Q: What does DFT-r2SCAN give for antiperovskite HLi3Te?
A: The density is 3.356 g/cm³, the mean distance to the nearest neighbour is 2.272 Å, the lattice constant a is 4.197 Å and the mean distance from the Li site to its 2 nearest neighbours is 2.099 Å.
Measurements on it find a = 4.222 Å (cubic antiperovskite, 300 K, powder XRD).

Task: estimate the DFT-r2SCAN result for AlBiGaIn2P3 in #8.
Answer: density 5.096 g/cm³, mean distance to the nearest neighbour 2.487 Å, lattice constant a 8.368 Å, lattice constant b 8.263 Å, lattice constant c 5.921 Å and β of the conventional cell 90.08 °

Q: What does rVV10 give for ordered In0.5Al0.5O in #8?
A: The density is 4.105 g/cm³, the mean distance to the nearest neighbour is 1.926 Å, the lattice constant a is 5.132 Å, the lattice constant b is 12.41 Å, the lattice constant c is 5.089 Å and the β of the conventional cell is 119.8 °.

Q: What does DFT-r2SCAN give for La3Ni4Y in #8?
A: The density is 6.997 g/cm³, the mean distance to the nearest neighbour is 2.762 Å, the lattice constant a is 7.614 Å, the lattice constant b is 8.681 Å, the lattice constant c is 5.643 Å and the β of the conventional cell is 109.6 °.

Task: estimate the DFT-HSE06 result for LaO6Sr2Ta in #148.
Answer: density 6.460 g/cm³, mean distance to the nearest neighbour 2.136 Å, lattice constant a 6.051 Å, lattice constant c 14.38 Å and mean distance from the Sr site to its 3 nearest neighbours 2.492 Å

Task: estimate the DFT-r2SCAN result for Al2Co4GeIn in #47.
Answer: density 7.972 g/cm³, mean distance to the nearest neighbour 2.457 Å, lattice constant a 2.938 Å, lattice constant b 4.134 Å, lattice constant c 8.182 Å and mean distance from Al to its 14 nearest neighbours 2.696 Å

Task: estimate the DFT-r2SCAN result for La2NiPtSi2 in #7.
Answer: density 7.623 g/cm³, mean distance to the nearest neighbour 2.612 Å, lattice constant a 5.986 Å, lattice constant b 5.993 Å, lattice constant c 7.739 Å and β of the conventional cell 112.7 °

Task: estimate the DFT-HSE06 result for AuBC4N4 in #215.
Answer: density 2.780 g/cm³, mean distance to the nearest neighbour 1.300 Å, lattice constant a 5.711 Å and mean distance from the Au site to its 4 nearest neighbours 2.212 Å

Q: What does DFT-r2SCAN give for GeTi7 in #200?
A: The density is 5.071 g/cm³, the mean distance to the nearest neighbour is 2.615 Å, the lattice constant a is 5.111 Å and the mean distance from the Ti site to its first shell of neighbours is 2.955 Å.

Task: estimate the DFT-r2SCAN result for BiPtS in #198.
Answer: density 11.29 g/cm³, mean distance to the nearest neighbour 2.591 Å, lattice constant a 6.355 Å and mean distance from the Pt site to its 6 nearest neighbours 2.648 Å

Q: What does DFT-HSE06 give for Mg2MnHgTe4 in P3m1 (remark: not the ground state)?
A: The density is 4.981 g/cm³, the mean distance to the nearest neighbour is 2.796 Å, the lattice constant a is 4.588 Å, the lattice constant c is 14.90 Å and the mean distance from the Mn site to its 4 nearest neighbours is 2.780 Å.

Task: estimate the DFT-r2SCAN result for Ga3AlSb2PN in Pm.
Answer: density 5.213 g/cm³, mean distance to the nearest neighbour 2.238 Å, lattice constant a 5.432 Å, lattice constant b 3.844 Å, lattice constant c 8.004 Å and β of the conventional cell 90.04 °